Calculations on trigonal CuSiF6 (P-31c) with PBEsol yield a maximum spin magnetic moment on a single atom of 0.781 μB.
With rVV10, we obtain for monoclinic C6H4N2Se (P21/c) an electron band mass of 2.85 m0.
With B3LYP, we obtain for orthorhombic Ga2TaBiO8 (Cmmm) (at 6 GPa) a calculated E_g (direct) of 2.200 eV.
Calculations on cubic TiMnFe4 (F-43m) with SevenNet-0 (machine-learned potential) yield a bulk modulus K of 106 GPa.
With EAM (force field), we obtain for Fe3Pt2Pd3 (P-4m2) (+3% biaxial strain in the (001) plane) a volume of 13.5 Å^3/atom.
Calculations on monoclinic Y3Ru2Zn4 (C2/m) with r2SCAN+SOC yield a volume of 19.4 Å^3/atom.
Calculations on CsCrTe2 (R3m) with SCAN yield a net magnetic moment μ of 0.75 μB per atom.
Calculations on PdCu2Si (Amm2) with PET-OMat-S (machine-learned potential) yield a lowest ω_opt(Γ) (< 0 if imaginary) of 81.87 cm⁻¹.
Calculations on SrCaAgMg (Cm) with r2SCAN yield a polycrystalline longitudinal sound velocity of 3.280 km s⁻¹, a transverse elastic wave velocity in the polycrystal of 1.559 km s⁻¹ and a Debye temperature Θ_D from the average sound velocity of 163.9 K.
With PET-OMat-S+D3(BJ) (machine-learned potential), we obtain for CO2 (Pa-3) (at 3 GPa) a volume of 12.4 Å^3/atom. In the lab, CO2 (Pa-3) at ambient pressure shows a volume of 14.82 Å³/atom (150 K, diffraction).
With rev-vdW-DF2, we obtain for trigonal TiZrS2Se2 (P-3m1) a volume of 22.0 Å^3/atom.
With WC, we obtain for tetragonal NiCoAl2 (P4/mmm) an electronic DOS in a window of about ±0.2 eV centered on the Fermi energy of 0.659 states/eV per atom, an avg. Fermi velocity v_F of 3.835 10⁵ m/s, a degree of spin polarisation around E_F of 0.02 % and a maximum spin magnetic moment on a single atom of 0.199 μB.
With AM05, we obtain for monoclinic Sc2SSe2 (C2/m) a formation enthalpy of -1.85 eV per atom.
Calculations on Y2MnCu4As3 (P-4m2) with HSE06 (remark: doubtful: it includes the strain energy of another functional's geometry) yield a formation enthalpy of -0.63 eV per atom.
With HSE06, we obtain for cubic NbPt2 (Fd-3m) a bulk modulus K of 268 GPa.
Calculations on stannite Cu2HgSnS4 (at 6 GPa) with MS2 yield a calculated energy gap of 0.00 eV. Experiment gives Cu2HgSnS4 (I-42m) at ambient pressure a band gap of 0.83 eV (powder, UV/Vis/NIR diffuse reflectance).
Calculations on tetragonal Fe2ZnAl (I4/mmm) (spins ferromagnetic) with r2SCAN yield a volume of 12.7 Å^3/atom.
Calculations on tetragonal CrGeO4 (P-421m) with PBEsol yield a net magnetic moment μ of 0.33 μB per atom.
With revTPSS, we obtain for Ti3MoAl2 (P4/mmm) a formation enthalpy of -0.35 eV per atom.
Calculations on Mo4SSe3Te4 (Cm) with LDA yield a calculated E_g (direct) of 0.983 eV.
Calculations on FePd2Pt5 (I4/mmm) (at 1.5 GPa) with CHGNet 0.3.0 (machine-learned potential) yield a volume of 15.0 Å^3/atom.
With HSE06, we obtain for Al5PAs3Sb (C222) (C2 order with 40% unlike pairs) a formation enthalpy of -0.55 eV per atom.
Calculations on monoclinic Cu2CdIn2Se5 (Cm) (+1.6% biaxial strain in the (001) plane) with LDA yield a calculated energy gap of 0.00 eV.
Calculations on monoclinic BaSbAs2 (C2/m) (at 2 GPa) with r2SCAN yield a unit cell dimension a of 10.23 Å, a b lattice parameter of 7.913 Å, a lattice constant c of 6.179 Å, a ρ_calc of 5.885 g/cm3, a mean NN distance of 2.705 Å and a shortest center-to-vertex distance in the As coordination polyhedron of 2.453 Å.
Calculations on cubic HfCu4Zn (F-43m) with r2SCAN yield an electronic DOS in a window of about ±0.2 eV centered on the Fermi energy of 0.172 states/eV per atom, a modulus of rigidity (Hill average) of 70.76 GPa, an isotropic Young's modulus in the Voigt–Reuss–Hill (VRH) scheme of 184.1 GPa, a C11 of 226.1 GPa, a C12 of 118.0 GPa and a C44 of 84.75 GPa.
With PBEsol, we obtain for tetragonal RbMnS2 (I-4m2) (remark: not the ground state) a volume of 23.5 Å^3/atom.
With r2SCAN, we obtain for monoclinic In4ZnS3 (P2/c) an electronic DOS in a window of about ±0.4 eV centered on the Fermi energy of 0.261 states/eV per atom.
Calculations on rhombohedral Ga6C3N2 (R-3m) with r2SCAN yield a formation enthalpy of 0.09 eV per atom.
With r2SCAN+D3(BJ), we obtain for CS2 (Cmce) (at 1.5 GPa) a volume of 22.4 Å^3/atom.
Calculations on Ge2Bi2S5 (P3m1) (P3m1 order with 21% unlike pairs) with LAK (remark: doubtful: it includes the strain energy of another functional's geometry) yield an energy per atom referenced to the P-3m1-ordered phase with 29% unlike pairs of 71.95 meV atom⁻¹.
Calculations on trigonal MgCd4Zn3S8 (P3m1) (+1.6% uniaxial strain along [0001], other dimensions held) with GAM yield a directionally averaged hole effective mass (harmonic mean) of 0.612 m0.
With HSE06, we obtain for tetragonal TiNb2Sn (P42/mmc) an electronic DOS in a window of about ±0.2 eV centered on the Fermi energy of 0.807 states/eV per atom.